Computed values

r2SCAN run on WGe2 on CdTe(001) finished: interface energy = 1.28 J/m²
r²SCAN+rVV10 run on cubic GaP (100) with a cubic LaMg2 (100) overlayer finished: shortest distance across = 2.47 Å, interface dipole = -0.912 eV
r²SCAN+rVV10 with HSE06 band edges run on cubic SnTe (100)/tetragonal Cs2HgO2 (110) interface, coincidence cell 3 finished: valence offset (film less substrate) = 3.03 eV, conduction offset (film less substrate) = -0.123 eV
r²SCAN+rVV10 with HSE06 band edges run on α-CdP2 (010)/orthorhombic BaSiO3 (001) interface finished: valence offset (film less substrate) = 3.17 eV, conduction offset (film less substrate) = -1.18 eV
r2SCAN run on MnPdGe (P-62m) finished: largest atomic moment = 3.90 μB, magnetisation = 0.922 T, size of the spin polarisation at Fermi level = 1 %, lead of parallel spins over the best other order = 9 meV per magnetic atom [measured: net moment = 1.17 μB/atom (at 6 K)]
r2SCAN run on Fe5Ni4 (I4/mmm) finished: volume = 11 Å³ per atom
r²SCAN+rVV10 run on trigonal BaMg2P2 (0001) with a monoclinic Ag2SiS3 (10-1) overlayer finished: work of separation = 0.569 J/m², shortest distance across = 2.43 Å, interface dipole = 0.624 eV
r²SCAN+rVV10 run on aragonite-type NdBO3 (101) with a tetragonal HgI2 (001) overlayer finished: work of separation = 0.248 J/m², shortest distance across = 3.03 Å, interface dipole = -0.119 eV
r²SCAN+rVV10 with HSE06 band edges run on MoSSe/Mo0.25W0.75Te2 vdW heterojunction finished: electron barrier from the lower sheet into the upper = -0.00934 eV
r²SCAN+rVV10 run on trigonal SrMg2Sb2 (0001) with a fcc Pd (111) overlayer (remark: this method failed a lab check: work of separation) finished: work of separation = 2.23 J/m²
r²SCAN+rVV10 run on rhombohedral RbLaS2 (10-14) with a fcc Au (111) overlayer, coincidence cell 2 finished: shortest distance across = 2.54 Å, interface dipole = 1.90 eV
r²SCAN+rVV10 run on orthorhombic CaNb2O4 (100) with a CrB-type NiB (010) overlayer finished: shortest distance across = 2.38 Å, interface dipole = 1.49 eV
r²SCAN+rVV10 run on Nb (100) contact to 1L MoSi2N4 finished: unrelaxed work of separation = 0.769 J/m², spacing = 2.52 Å, work function of the contact = 3.65 eV, change of vacuum level on adding the sheet = -0.240 eV
r2SCAN run on Ca2Pd3O8 (R-3m) finished: net magnetic moment = 0.0 μB per atom
r²SCAN+rVV10 with HSE06 band edges run on rhombohedral RbSmSe2 (10-14)/hexagonal MoTe2 (0001) interface (remark: 4f levels left out) finished: valence offset (film less substrate) = -0.0175 eV, conduction offset (film less substrate) = 1.29 eV
r²SCAN+rVV10 run on Fm-3m Au(100) on Fm-3m PbTe(100) finished: shortest distance across = 2.81 Å, interface dipole = 1.09 eV